formula  space group  case  functional  result  lab value
tetragonal Y2BiO2  I4/mmm, No. 139  -  r2SCAN meta-GGA  volume per atom 20 A^3/atom  -
cubic Zn2Ti3O8  -  rhodium on the titanium site (Rh_Ti)  the study of a defect (r2SCAN, against HSE06's band edges)  defect formation energy at mid-gap under the most favorable growth conditions 0.79 eV; defect formation energy at mid-gap on the lowest-energy site under the most favorable growth conditions 0.79 eV  -
LaPd6Sb4  P-6m2  -  r2SCAN meta-GGA  net magnetization 0.0 μB per atom  -
monoclinic Ga2TeS2  Cc, No. 9  (110) surface  r2SCAN meta-GGA  surface energy σ 0.3 J m⁻²  -
trigonal Sc2Hf3N4  P-3m1, No. 164  -  r2SCAN meta-GGA  volume per atom 13 A^3/atom  -
monoclinic Ti5VC5  C2/m, No. 12  -  r2SCAN meta-GGA  bulk modulus 236 GPa  -
cubic V6GeSi  Pm-3, No. 200  -  r2SCAN meta-GGA  rigidity modulus 84 GPa; elastic modulus (E) 220 GPa  -
tetragonal La4In2O  I4/mmm, No. 139  -  r2SCAN+rVV10  rigidity modulus 26 GPa; elastic modulus (E) 67 GPa  -
rhombohedral Mg2IrCu3  R-3m, No. 166  -  r2SCAN, at 300 K with vibrations  r2SCAN volume at 300 K including vibrational effects 14.64 A^3/atom  -
Lu3TlC2  P63/mmc  -  r2SCAN meta-GGA  volume per atom 19 A^3/atom  -
LaNiBi2  P4/nmm  face: (1 1 1)  r2SCAN meta-GGA  relative area of the {111} form in the equilibrium morphology 9 %  -
trigonal Ge2As2Te5  P-3m1, No. 164  -  rev-vdW-DF2  volume per atom 28 A^3/atom  -
triclinic Hf14ZrOsO32  P1, No. 1  -  r2SCAN meta-GGA  net magnetization 0.0 μB per atom  -
orthorhombic BaCaTi2O6  Amm2, No. 38  -  r2SCAN+rVV10  volume per atom 12 A^3/atom  -
cubic metallic silver  Fm-3m, No. 225  spin polarisation off  r2SCAN meta-GGA  volume per atom 17 A^3/atom  Ag (Fm-3m): volume = 17.05 Å³/atom (293 K, diffraction)
orthorhombic CuGeAsSe  Pca2_1, No. 29  -  r2SCANh  computed minimum direct band gap 0.69 eV; computed electronic band gap Eg with SOC included 0.64 eV; crystallographic density Dx 5.57 g cm⁻³; energy relative to competing phases -8 meV atom⁻¹  -